Task: estimate the r2SCAN meta-GGA result for KCu4AsS4 (space group P21).
Answer: formation energy -0.47 eV/atom

In experiments on Be2C (Fm-3m), the formation enthalpy is -117.15 kJ/mol (298.15 K).
Q: What does vdW-DF2 give for antifluorite Be2C?
A: The formation energy is -0.26 eV/atom.

When ReSi (P213) is measured, the formation enthalpy is -10.2 kcal/mol (cubic).
Task: estimate the r2SCAN meta-GGA result for FeSi-type ReSi.
Answer: formation energy -0.29 eV/atom

Measurements on SnS (Pnma) find a formation enthalpy of -100 kJ/mol.
Q: What does MACE-MPA-0 (a learned potential that was trained on PBE), at its own relaxed structure and not DFT's give for α-SnS (space group Pnma)?
A: The formation energy is -0.45 eV/atom.

When YbS (Fm-3m) is measured, the formation enthalpy is -97.9 kcal/mol (298 K).
Q: What does OFR2 give for rock-salt YbS (space group Fm-3m)?
A: The formation energy is -2.31 eV/atom.

Task: estimate the r2SCAN0 result for EuB6 (space group Pm-3m).
Answer: formation energy -0.54 eV/atom

In experiments on RuO2 (P42/mnm), the formation enthalpy is -305 kJ/mol (tetragonal, 298 K).
Q: What does SCAN give for rutile RuO2?
A: The formation energy is -1.24 eV/atom.

Task: estimate the r2SCAN, corrected for spin-orbit coupling result for Li2PbGeS4 (space group I-42m).
Answer: formation energy -0.92 eV/atom

Q: What does r2SCAN+rVV10 give for K3GdF6 (space group P21/c)?
A: The formation energy is -3.55 eV/atom.

Task: estimate the DFT (PBE) result for rhombohedral CsGeCl3 (space group R3m).
Answer: formation energy -1.40 eV/atom

In the lab, Pd3Si (Pnma) shows a formation enthalpy of -253 kJ/mol, or -0.655 eV/atom (298 K).
Task: estimate the r2SCAN+D3 result for Pd3Si (space group Pnma).
Answer: formation energy -0.63 eV/atom

Q: What does BEEF-vdW give for TlHgCl3 (space group Pnma)?
A: The formation energy is -0.91 eV/atom.

In experiments on WCl4 (C2/m), the formation enthalpy is -443 kJ/mol, or -0.918 eV/atom (298 K).
Task: estimate the BLYP result for WCl4 (space group C2/m).
Answer: formation energy -0.92 eV/atom

When GaN (P63mc) is measured, the formation enthalpy is -37.7 kcal/mol (standard heat of formation extracted from N2 equilibrium pressure curve, equilibrium N2 pressure).
Task: estimate the r2SCAN0 result for zinc-blende GaN.
Answer: formation energy -0.70 eV/atom

In the lab, FeCr2O4 (Fd-3m) shows a formation enthalpy of -341.9 kcal/mol (298 K).
Task: estimate the r2SCAN meta-GGA result for FeCr2O4 (space group Fd-3m).
Answer: formation energy -2.14 eV/atom

Q: What does r2SCAN meta-GGA give for BiNbO4 (space group Pnna)?
A: The formation energy is -2.30 eV/atom.

Experiment gives ZrO2 (phase not stated) a formation enthalpy of -3.8023 eV/atom (298 K).
Task: estimate the LAK result for cubic ZrO2 (space group Fm-3m).
Answer: formation energy -3.69 eV/atom

Measurements on BaBr2 (Pnma) find a formation enthalpy of -757.2 kJ/mol (quoted from a thermochemical compilation).
Q: What does MS2 give for orthorhombic BaBr2 (space group Pnma)?
A: The formation energy is -2.38 eV/atom.

Measurements on CrN (Fm-3m) find a formation enthalpy of -28.2 kcal/mol (rock salt (B1), 298 K).
Q: What does revPBE+D3 give for B1 CrN?
A: The formation energy is -0.53 eV/atom.

Task: estimate the r2SCAN+D3 result for CaCuP2O7 (space group P21/c).
Answer: formation energy -2.44 eV/atom

When Ag2WO4 (phase not stated) is measured, the formation enthalpy is -221.2 kcal/mol (298 K).
Q: What does r2SCAN+rVV10 give for Ag2WO4 (space group Pnn2)?
A: The formation energy is -1.43 eV/atom.

Task: estimate the SCAN result for Tl2TeI6 (space group P21/c).
Answer: formation energy -0.41 eV/atom

Q: What does rev-vdW-DF2 give for GdFe3(BO3)4 (space group R32)?
A: The formation energy is -2.22 eV/atom.

Q: What does vdW-DF-cx give for ScSI (space group Pmmn)?
A: The formation energy is -1.70 eV/atom.